[PET-OMat-S (machine-learned potential)] trigonal NiFePdCo [P31m]: bulk modulus = 82 GPa
[DFT (LDA)] rhombohedral ordered Ge₂Sn₀.₅Si₀.₅N₄ [R3m]: energy of mixing from Ge2SiN4 and Ge2SnN4 in the R3m structure = 61.93 meV/atom
[PET-OMat-S (machine-learned potential)] rhombohedral Cs₂Rb₂Au₇Sn₂ [R3m]: shear modulus (Hill average) = 10.46 GPa, Young's modulus (Hill average) = 28.33 GPa, highest zone-centre vibration of the computed cell = 166.1 cm⁻¹, energy of mixing from Cs4Au7Sn2 and Rb4Au7Sn2 in the R-3m structure = 0.805 meV/atom, Poisson's ratio (Hill average) = 0.354, longitudinal speed of sound in a polycrystal = 2.393 km/s
[optB86b-vdW] monoclinic GeP [C2/m], atomically thin sheet, 1-layer-thick film: calculated band gap = 1.64 eV [experiment: bulk GeP (C2/m): band gap 0.9 eV]
[DFT-PBEsol] trigonal ordered In₀.₅Al₀.₅P(112̄0) surface [P3m1], 14.0 Å slab: electron affinity = 4.11 eV
[DFT (LDA)] FeI2 [P-3m1], sheet, 3 layers (remark: not the ground state): magnetic moment = 1.33 μB/atom
[MS2] TaNb3Co8 [P-4m2], Ti substituting for Nb (next to 12 Co and 4 Nb), 1 in 6: density of states within about 0.4 eV of the Fermi level = 1.263 states/eV per atom
[HSEsol] orthorhombic ordered Sn₀.₇₅Si₀.₂₅O₂ [Cmmm]: calculated widest gap near the Fermi level = 2.983 eV, calculated gap between filled and empty levels = 2.983 eV
[WC] orthorhombic CoMnP [Pnma]: density of states within about 0.4 eV of the Fermi level = 0.517 states/eV per atom, spin polarisation near the Fermi level = -18.57 %, largest spin moment on one atom = 2.708 μB
[DFT (LDA)] rhombohedral W₃Mn [R3̄m]: magnetic moment = 0.28 μB/atom
[DFT (LDA)] corundum-type In2O3 [R-3c], (0001) surface, 9.6 Å film: electron affinity = 5.23 eV [experiment: In2O3 (Ia-3): electron affinity 4.5 eV]
[DFT-PBE] hexagonal ordered W₀.₅Mo₀.₅S₂ [P6̄m2], point defect Sᵢ⁰, in-plane strain: -3% biaxial, plane: (0001), cell size: 24 atoms, μi = μi(pure element) (remark: doubtful: it includes the strain energy of another functional's geometry): formation energy = 4.19 eV